According to r²SCAN, NiCu6 (space group No. 12) (-1.5% uniaxial deformation along [010]) has a calculated bandgap of 0.00 eV.
According to r²SCAN+rVV10, Ge3Bi2Te6 (space group R3m) (at 2 GPa) has a unit-cell parameter a of 4.189 angstrom, a lattice parameter c of 62.85 angstrom, a density of 7.310 g/cc, a mean nearest-neighbour (NN) spacing of 2.915 angstrom, a smallest first-neighbour distance of germanium of 2.786 angstrom and a d_max from Ge to its first coordination shell of 2.799 angstrom. As measured, Ge3Bi2Te6 (R3m) at ambient pressure has a density of 7.15 g/cm³ (directly measured density). As measured, Ge3Bi2Te6 (R3m) at ambient pressure has a = 4.273 Å (powder X-ray diffraction).
At the r²SCAN level, ErCoC (space group No. 131) (uniaxial strain ∥ [100]: +1.6%, transverse dimensions constant) (remark: doubtful: the cells may be in different spin or electronic states, so their differences needn't come from the stated change) shows an average DOS within approximately ±0.2 eV of the Fermi level of 0.584 states/eV per atom, a spin polarization around the Fermi energy of -40.77 %, a largest atomic spin magnetic moment of 2.919 μ_B, an E_strain of 15.83 meV/atom and an applied uniaxial stress (σ > 0 for tension) of 4.929 GPa.
At the r²SCAN level, ditantalum pentoxide (space group No. 12) shows a smallest first-neighbour distance of tantalum of 1.849 angstrom and a d_max from Ta to its first coordination shell of 2.092 angstrom.
According to GGA-PBEsol, LiCuSe (space group No. 194) has a mean atomic volume of 16.3 A^3/atom.
According to HSE06+D3, C4H12Si (space group Pnma) (at 2 GPa) has a unit-cell parameter a of 12.23 angstrom, a unit cell dimension b of 7.457 angstrom, a lattice parameter c of 5.904 angstrom, a density of 1.088 g/cc, a mean nearest-neighbour (NN) spacing of 1.135 angstrom and a smallest first-neighbour distance of carbon of 1.088 angstrom. Experiment gives C4H12Si (Pnma) a = 13.131, b = 8.198, c = 6.329 Å (single crystal, 100 K, single-crystal X-ray diffraction, on the paper's own axes).
At the r²SCAN level, Ga2SiSe (space group No. 39) shows a density of 4.412 g/cc, a mean nearest-neighbour (NN) spacing of 2.407 angstrom, a unit-cell parameter a of 8.079 angstrom, a unit cell dimension b of 8.087 angstrom and a lattice parameter c of 11.36 angstrom.
According to r²SCAN, Sc4ZrCd5 (space group P4/mmm) has an average DOS within approximately ±0.2 eV of the Fermi level of 0.886 states/eV per atom, a shear modulus (VRH average) of 36.96 GPa, a modulus of elasticity (Hill average) of 95.71 GPa, a single-crystal elastic constant C11 of 99.65 GPa, a single-crystal elastic constant C12 of 65.99 GPa and a single-crystal elastic constant C13 of 68.01 GPa.